Simulation summary

Calculations on rhombohedral NaInS (R-3m) with PET-OMat-S (machine-learned potential) yield a V/N of 30.2 A^3/atom.

Calculations on Cu2HgTiS4 (I-42m) (+2.25% uniaxial strain along [100], other dimensions held) with hybrid DFT (HSE06) yield a theoretical minimum direct energy gap of 1.446 eV, a hole effective mass (harmonic mean over directions) of 0.738 m₀, an energy relative to the unstrained structure of 1.831 meV/atom and a uniaxial stress (+ tensile, − compressive) of 1.941 GPa.

Calculations on monoclinic GaScAg4B2S8 (C2) with DFT (r2SCAN) (remark: doubtful) yield an electron effective mass of 1.68 m₀.

Calculations on PtCoSi4 (R-3m) with MACE-MPA-0 (machine-learned potential) (remark: without LO-TO splitting) yield a highest phonon wavenumber at q = 0 (without LO–TO splitting) of 366 cm⁻¹.

Calculations on La2S2Te (Immm) with DFT (r2SCAN) yield a theoretical minimum direct energy gap of 2.547 eV.

With HSE06+D3(BJ), we obtain for trigonal SnHf2S4Te2 (P3m1) (-1.6% isotropic strain within the (0001) plane) a theoretical band gap of 0.00 eV.

With r2SCAN+rVV10, we obtain for Nb2MoSe4Te2 (P3m1) a formation energy of -0.75 eV/atom.

Calculations on orthorhombic Zn2AgMgTe4 (Ama2) with rev-vdW-DF2 yield a D(E) averaged from about 0.4 eV below to about 0.4 eV above EF of 0.404 states/eV per atom.

Calculations on La2STeH2 (P-3m1) with DFT (PBEsol) yield a static dielectric constant ε0 of 15.1.

Calculations on trigonal PbV2O6 (lead(II) metavanadate) (P-31m) with rSCAN (remark: doubtful: it includes the strain energy of another functional's geometry) yield a formation energy of -2.29 eV/atom. In experiments on PbV2O6 (Pnma), the formation enthalpy is -1842 kJ/mol, or -2.121 eV/atom (room-temperature solution calorimetry).

Calculations on cubic CuMg2 (Fm-3m) with RPA@r2SCAN yield a formation energy of 0.08 eV/atom. In the lab, CuMg2 (orthorhombic, Fddd) shows a formation enthalpy of -29.5 kJ/mol (298 K).

Calculations on hexagonal MoP (molybdenum monophosphide) (P6_3/mmc) (-2% isotropic strain within the (0001) plane) with DFT-LDA yield a D(E) averaged from about 0.2 eV below to about 0.2 eV above EF of 0.419 states/eV per atom, a Fermi velocity averaged over the Fermi surface of 6.116 10⁵ m/s, an energy relative to the unstrained structure of 13.57 meV/atom and an avg. in-plane stress (+ = tension) of -8.109 GPa.

With DFT (r2SCAN), we obtain for CdHg3STe3 (Amm2) a shear modulus (VRH average) of 12.56 GPa, a Young's modulus E in the Hill approximation of 34.31 GPa, a Hill-averaged Poisson ratio of 0.366, a polycrystalline longitudinal elastic wave velocity vl of 2.894 km s⁻¹, a polycrystalline shear wave velocity of 1.331 km s⁻¹ and a Debye temperature from elastic constants of 139.1 K.

With DFT (PBEsol), we obtain for beta-molybdenum monoboride (Cmcm) (+1.6% strain applied along the [010] axis) an energy relative to the unstrained structure of 3.151 meV/atom and a uniaxial stress (+ tensile, − compressive) of 6.263 GPa.

Calculations on trigonal Ca3In3Si2TaO14 (P321) with hybrid DFT (HSE06) yield a theoretical minimum direct energy gap of 4.740 eV and a hole effective mass (harmonic mean over directions) of 4.036 m₀.

Calculations on cubic Ag3Li (Pm-3m) (fixed PtAg3 cell) with DFT (PBEsol) yield a B0 of 81 GPa.

Calculations on orthorhombic MoVTaZrS8 (Pmm2) with r2SCAN+D3(BJ) yield a formation energy of -1.23 eV/atom.

With TASK, we obtain for orthorhombic HgLi2SiS2Se2 (Fmm2) (remark: doubtful) a hole effective mass (harmonic mean over directions) of 1.049 m₀.

Calculations on orthorhombic SnMoTe4 (Cmc2_1) with r2SCAN+rVV10 yield a magnetization M of 0.19 μB per atom.

Calculations on orthorhombic InScGe (Cmcm) with SOGGA yield a formation energy of -0.49 eV/atom.

Calculations on hexagonal TaU2 (P6/mmm) with DFT (r2SCAN) yield a mass per unit volume of 19.00 g/cm^3, an average nearest-neighbor distance ⟨dNN⟩ of 2.806 angstrom, a lattice parameter a of 4.839 angstrom, a unit-cell edge length c of 2.831 angstrom and an average Ta-site bond length (14 nearest neighbors) of 3.089 angstrom.

Calculations on monoclinic PdCaGe (P2_1/c) with MACE-MPA-0 (machine-learned potential) yield a V/N of 20.9 A^3/atom.

With MACE-MPA-0 (machine-learned potential), we obtain for monoclinic V3Mg2O8 (C2/m) (+1.5% isotropic strain within the (001) plane) an energy relative to the unstrained structure of 1.729 meV/atom and an avg. in-plane stress (+ = tension) of 1.765 GPa.

With DFT (PBEsol), we obtain for Ce2LiCuO2S2 (P21/m) a mass per unit volume of 5.934 g/cm^3, an average nearest-neighbor distance ⟨dNN⟩ of 2.335 angstrom, a lattice parameter a of 7.696 angstrom, a unit cell dimension b of 3.854 angstrom, a unit-cell edge length c of 8.431 angstrom and a lattice angle β of the conventional cell of 90.17 deg.

Calculations on MgZrPdZn (F-43m) with DFT (PBEsol) yield a V/N of 17.0 A^3/atom.

With SevenNet-0 (machine-learned potential), we obtain for trigonal VWSi4C6 (P3m1) a B0 of 210 GPa.

Calculations on NaICl2 (P63/mmc) with GW (G₀W₀@r2SCAN) yield a theoretical minimum direct energy gap of 4.367 eV.

Calculations on monoclinic Pd5Pt2Fe2 (C2/m) (AFM, alternating (110) planes) with DFT (r2SCAN) (remark: doubtful: it includes the strain energy of another functional's geometry) yield a ΔE relative to the FM-initialized calculation of 168.9 meV per Fe atom.

Calculations on LaCuPb (P63mc) (+1.5% biaxial strain in the (10-10) plane) with PET-OMAD-S (machine-learned potential) yield a V/N of 24.8 A^3/atom.

With hybrid DFT (HSE06), we obtain for tetragonal CuZrMg (P4/nmm) a B0 of 69 GPa.

With PET-OMat-S+D3(BJ) (machine-learned potential), we obtain for monoclinic Bi2WO6 (bismuth tungsten oxide) (C2/m) (-4.5% strain applied along the [010] axis) an energy relative to the unstrained structure of 29.39 meV/atom and a uniaxial stress (+ tensile, − compressive) of -14.04 GPa.

Calculations on Ni2Co3RuSi4 (Pmm2) with DFT (r2SCAN) yield a D(E) averaged from about 0.4 eV below to about 0.4 eV above EF of 0.530 states/eV per atom and an energy difference ΔE with respect to the P2/m ordered configuration of -15.51 meV/atom.